At the PBEsol level, trigonal LaAgZnAs2 (space group P3m1) (+1.8% [1-100]/[0001] shear strain) shows a lowest optical phonon at the zone centre (negative if imaginary) of 53.88 cm⁻¹.
According to PET-MAD-S 1.6+D3(BJ) (machine-learned potential), Mg3ZnO4 (space group P4/mmm) has a volume of 9.3 Å³ per atom.
According to LAK, rhombohedral RuCo4Si10 (space group R-3m) (under uniaxial strain of -3% in the [0001] direction) has a density of states within about 0.4 eV of the Fermi level of 0.358 states/eV per atom.
According to PBE, MnCo3 (space group P4/mmm) has a net moment of 2.12 μB per atom. When Co0.75Mn0.25 (alloy, Fm-3m) is measured, the saturation moment per atom is 0.5 μB (magnetisation).